First-principles data

formula  symmetry  system  theory  remark  result  lab value
Bi12Se19  C2/m, monoclinic  -  r2SCAN+rVV10  -  shear modulus 20 GPa; Young's modulus 51 GPa  -
(211)-oriented pyrochlore Sn2Ta2O7 surface  -  -  r2SCAN+rVV10  perhaps lowered by a distortion  surface energy 0.65 J/m2  -
Cd14SnSe16  Pma2, orthorhombic  -  r2SCAN+rVV10  -  bulk modulus 45 GPa  -
Li4Ag5CuCd4In10S24  P1, triclinic  -  r2SCAN+rVV10  -  volume 23.5 Å³/atom  -
Ba17HgSb6(BO3)6  P31m, trigonal  -  HSEsol  -  calculated band gap with spin-orbit coupling 1.67 eV; density 5.22 g/cm³; energy above competing phases 16 meV/atom  -
(001)-oriented Zr32BC24N7 surface  P4/mmm, tetragonal  -  PET-MAD, on structures that it relaxed and DFT didn't  on the Zr4BN3 side of (001), next to B and Zr  barrier to splitting gaseous N2 by a learned potential, which relaxed the structures 0.32 eV; barrier to splitting adsorbed N2 by a learned potential, which relaxed the structures 0.43 eV; energy of N2's fragments side by side by a learned potential, which relaxed the structures -2.61 eV  -
InTeCl  P213  -  r2SCAN+rVV10  -  energy of formation -0.83 eV/atom  -
Sr2SnSe3  C2/c  -  r2SCAN  -  net moment 0.00 μB/atom  -
LiCuAl2S4  P-4m2  -  HSE06  -  calculated least direct gap 3.09 eV; density 2.75 g/cm³; energy above competing phases 20 meV/atom  -
Nb2GeC MAX phase  -  neutral germanium vacancy defect, Ge-rich regime  r2SCAN  -  defect formation energy 1.84 eV  -
In2Se  P-3m1, trigonal  -  r2SCAN+rVV10  -  density 6.41 g/cm³; energy above competing phases 49 meV/atom; cohesive energy 3.05 eV/atom; states at Fermi level 0.29 per eV per atom  In2Se (phase not stated): density 6.17 g/cm³
Gd3Al4SiO11N  F222, orthorhombic  -  r2SCAN  the magnetic order is undecided  largest atomic moment 6.88 μB; magnetisation 0.18 T; lead of parallel spins over the best other order -1 meV per magnetic atom  -
ordered Sn0.5Ge0.5Te  P21/c, monoclinic  -  r2SCAN+rVV10  -  energy of formation -0.14 eV/atom  -
K2ZnZrSe4  Fddd, orthorhombic  -  r2SCAN+rVV10  -  calculated band gap 2.46 eV  -
Mg2Ir5BeB2  P4/mbm  -  r2SCAN  -  energy of formation -0.56 eV/atom  -
BaCuO2  Cmcm, orthorhombic  -  r2SCAN+U+rVV10  -  volume 16.2 Å³/atom  -
ScWN3  I4/m, tetragonal  -  HSE06  -  calculated band gap 2.22 eV  -
Mn2CoGa  Imm2, orthorhombic  -  r2SCAN  the magnetic order is undecided  net moment 0.00 μB/atom  Mn2CoGa (F-43m): net moment 0.512 μB/atom (at 2 K, by magnetometry, on a single crystal)
FeB  Cmcm, orthorhombic  -  r2SCAN  -  elongation of the equilibrium shape 1.04; flatness of the equilibrium shape 1.08; share of the equilibrium shape on its main form of face 64 %; mean surface energy of the equilibrium shape 2.28 J/m²; formation energy of a 5 nm particle -0.113 eV per atom; sphericity of the equilibrium shape 0.90  -
HfNi4Pt  F-43m, cubic  -  r2SCAN  -  spin polarisation of the current, negative for the minority spin -9 %; lowest plasma frequency of any direction 3.11 eV; highest plasma frequency of any direction 3.11 eV; resistivity times mean free path 15.4 10⁻¹⁶ Ω m²; resistivity times mean free path, along the best axis 15.4 10⁻¹⁶ Ω m²; resistivity times mean free path, along the worst axis 15.4 10⁻¹⁶ Ω m²  -
Pd  P-62m, hexagonal  -  PBEsol  -  volume 14.9 Å³/atom  Pd (Fm-3m): volume 14.71 Å³/atom (diffraction)
Nb7In2C6  R-3m, rhombohedral  -  r2SCAN  -  energy of formation -0.59 eV/atom  -
LiLa7Ta7IO32  P1, triclinic  -  r2SCAN, from the elastic constants  -  longitudinal sound speed of a polycrystal 5.34 km/s; shear sound speed of a polycrystal 2.88 km/s; Debye temperature from the elastic constants 395 K  -
ScHfCN  P4/nmm, tetragonal  -  r2SCAN  -  density 8.64 g/cm³; energy above competing phases 31 meV/atom; cohesive energy 7.30 eV/atom; states at Fermi level 0.07 per eV per atom  -